[HSE06@PBE] BaPbHf₂O₆ [Amm2]: calculated band gap = 5.14 eV
[PBEsol] scandium (Sc) [R3̄m]: volume = 23.6 Å³/atom; vs observed: Sc (P63/mmc): volume = 25.00 Å³/atom (diffraction)
[r2SCAN] FeP2 [Pnnm], on the lattice of FeAs2 (remark: without LO-TO splitting): top optical phonon = 382 cm-1
[PBEsol] GeSi₂ [Imma] (remark: without LO-TO splitting): top optical phonon = 495 cm-1
[PBE] CuAuO₂ [R3̄m] (remark: doubtful): net moment = 0.27 μB/atom
[PBEsol] Mn₂CoNiP₂ [Pmn2₁], +1.5% isotropic strain within the (001) plane: longest distance from Co to its first shell of neighbours = 2.729 Å, strain normal to the (001) plane = -1.079 %
[PBEsol] Cu₂CoSnTe₄ [C2]: density of states within about 0.4 eV of the Fermi level = 0.572 states/eV per atom, largest spin moment on one atom = 1.682 μB
[PBEsol] zinc-blende mercury selenide, -0.75% isotropic strain within the (001) plane: lowest optical phonon at the zone centre (negative if imaginary) = 125.4 cm⁻¹